tetragonal Cd3Ir4Fe (P4/mmm, No. 123) by r²SCAN -> volume 16 Å³/atom
tetragonal AlCu2Ti (P4/mmm, No. 123) by GGA-PBEsol -> volume 13 Å³/atom; vs lab value: AlCu2Ti (Fm-3m): volume = 13.66 Å³/atom (diffraction)
HfWS4 (C2/m) by LDA -> volume 18 Å³/atom
cubic PbHg3Te4 (Pm-3m, No. 221) by GGA-PBEsol -> volume 29 Å³/atom
ScV2O6 (C2/m) by SevenNet-0 (machine-learned potential) -> volume 14 Å³/atom
cubic AgSc5S8 (F-43m, No. 216), +1% biaxial strain in the (111) plane by r²SCAN -> volume 22 Å³/atom
urea (CH4N2O) (P-421m), at 4 GPa by r2SCAN+rVV10 -> volume 8 Å³/atom; vs lab value: CH4N2O (P-421m) at ambient pressure: volume = 9.13 Å³/atom (123 K, diffraction)
SnGe2Te3 (P21/m) by rev-vdW-DF2 -> volume 30 Å³/atom
tetragonal SnTiBa2S6 (P4mm, No. 99), -0.8% biaxial strain in the (001) plane by LDA (remark: doubtful: it relaxed to a cell whose proportions differ from the given one's by over 8%) -> volume 23 Å³/atom
Mg3In2P4 (C2/c), at 6 GPa by r²SCAN -> volume 21 Å³/atom
tetragonal Cu6CoNb2Ti (P4mm, No. 99) by PET-OMat-S (machine-learned potential) -> volume 14 Å³/atom
Co2Ni3PtGe6 (Pm) by GGA-PBEsol -> volume 13 Å³/atom